{"formula": "Na₂Te₂O₅", "sg": "C2/c", "xc": "HSE06", "theoretical E_g [eV]": 4.00}
{"formula": "AsTeCl", "sg": "P63mc", "xc": "r²SCAN+D4", "theoretical E_g [eV]": 1.31}
{"formula": "Ba₂MgMoO₆", "sg": "R-3m", "xc": "GW (G0W0 from r²SCAN)", "theoretical E_g [eV]": 4.03, "measured": "Ba2MgMoO6 (Fm-3m): band gap 2.7 eV (powder, diffuse reflectance)"}
{"formula": "KBa₃CuO₄", "sg": "I4mm", "xc": "r2SCAN", "theoretical E_g [eV]": 2.47}
{"formula": "Ba₅Po₃F₄", "sg": "P4/mmm", "xc": "HSE06", "theoretical E_g [eV]": 1.92}
{"formula": "NaYF₄", "sg": "I4₁/amd", "xc": "HSE06", "theoretical E_g [eV]": 9.31}
{"formula": "Mg₃FeGe₂", "sg": "Cmmm", "xc": "PBE", "theoretical E_g [eV]": 0.00}
{"formula": "MnPtF₆", "sg": "R-3", "xc": "r²SCAN+rVV10", "theoretical E_g [eV]": 1.48}
{"formula": "LiMnSi₂O₆", "sg": "C2/c", "xc": "r2SCAN", "theoretical E_g [eV]": 1.36}
{"formula": "Ti₂Os₂Be", "sg": "I4/mmm", "xc": "r²SCAN+rVV10", "theoretical E_g [eV]": 0.00}
{"formula": "PrMg₅Sb₄", "sg": "P-3m1", "xc": "r²SCAN+rVV10", "remark": "4f levels left out", "theoretical E_g [eV]": 0.00}
{"formula": "Ba2LaBiO6", "sg": "I4/m", "xc": "HSE06", "theoretical E_g [eV]": 3.52, "measured": "Ba2LaBiO6 (phase not stated): optical gap 1.77 eV (powder, diffuse reflectance)"}
{"formula": "defect chalcopyrite CdGa2Se4", "sg": "I-4", "xc": "HSE06", "theoretical E_g [eV]": 2.44, "measured": "band gap 2.43 eV"}
{"formula": "Rb2ZrF6", "sg": "P-3m1", "xc": "r²SCAN0", "theoretical E_g [eV]": 10.54}
{"formula": "BaGa2GeSe6", "sg": "P1", "xc": "HSE06", "theoretical E_g [eV]": 2.78, "measured": "BaGa2GeSe6 (trigonal, R3): band gap 2.22 eV"}
{"formula": "NaLaO₂", "sg": "I4₁/amd", "xc": "DD-r²SCANH with spin-orbit coupling", "theoretical E_g [eV]": 5.87}